Calculated properties

compound  symmetry  case  functional  work function [eV]  measured
hercynite (iron aluminate)  -  (100)-oriented surface  r2SCAN meta-GGA  3.8  -
Ti6ZnSn  Pm-3  (211) surface  r2SCAN meta-GGA  3.7  -
Fe7Ni3  P4/mmm  (103) surface  r2SCAN meta-GGA  4.5  -
Ti2IrGa3  P63/mmc  (11-20) surface  r2SCAN meta-GGA  4.2  -
Mg3Ag2  I4/mmm  (107) surface  r2SCAN meta-GGA  3.8  -
Lu3Pd2Ga9  Immm  (123)-oriented surface  GGA-PBEsol  4.3  -
Ba19In9N9  C2/m  (11-1)-oriented surface  r²SCAN+rVV10  2.3  -
Sc2Al3  Fdd2  (010)-oriented surface  r²SCAN+rVV10  3.8  -
Nb4FeP  I422  (332)-oriented surface  r2SCAN meta-GGA  4.1  -
π-Mg3FeAl9Si5  -  (10-12)-oriented surface, NSP calculation  r2SCAN meta-GGA  3.7  -
Sm-type gadolinium  -  (01-15)-oriented surface  r2SCAN meta-GGA  3.4  Gd (P63/mmc): work function 3.07 eV (thermionic)
Ta3B2  P4/mbm  (201)-oriented surface  GGA-PBEsol  4.5  -
As2TeSe6  C2/m  (101) surface  r²SCAN+D4  5.1  -
NbN  Fm-3m  (100) surface  r2SCAN meta-GGA  3.0  NbN (Fm-3m): work function 4.72 eV (MOCVD film, few at.% C and O)
PtAs  P63/mmc  (20-23) surface  r2SCAN meta-GGA  5.0  -
tetra-auricupride (CuAu)  -  (110)-oriented surface  r2SCAN meta-GGA  4.9  -
Ta3Ga2N  P4132  (110)-oriented surface  r²SCAN+rVV10  4.3  -
SrMg5Ge2  Immm  (103)-oriented surface  DFT-LDA  4.0  -
MgAuIn  F-43m  (110)-oriented surface  r2SCAN meta-GGA  4.0  -
ScRhSb  F-43m  (100) surface  r2SCAN meta-GGA  4.0  -
tetragonal iron disilicide  -  (110)-oriented surface  r2SCAN meta-GGA  5.0  FeSi2 (Cmce): work function 4.7 eV (film, ultraviolet photoelectron spectroscopy)
ScPt2Si  Cmcm  (112) surface  r²SCAN+rVV10  4.7  -
Heusler LiNi2Ge  -  (210)-oriented surface, NSP calculation  r2SCAN meta-GGA  3.9  -
La2Cu2In  P4/mbm  (211)-oriented surface  r2SCAN meta-GGA  3.2  -
ZnZr4N3  P63/mmc  (10-10)-oriented surface  r2SCAN meta-GGA  2.9  -
TiSnS2  R-3m  (01-18) surface  r2SCAN meta-GGA  4.6  -
GdRhTe  F-43m  (110)-oriented surface  r2SCAN meta-GGA  3.2  -
SrCu4As2  R-3m  (10-17)-oriented surface  r2SCAN meta-GGA  4.1  -
La3Si  P42/n  (111)-oriented surface  GGA-PBEsol  2.9  -
Pr2ScSi2  P4/mbm  (221)-oriented surface  r2SCAN meta-GGA  3.1  -
Ta2V3C4  C2/m  (31-2)-oriented surface  r2SCAN meta-GGA  4.0  -
scandium monosilicide  Pnma  (210)-oriented surface  r2SCAN meta-GGA  4.1  -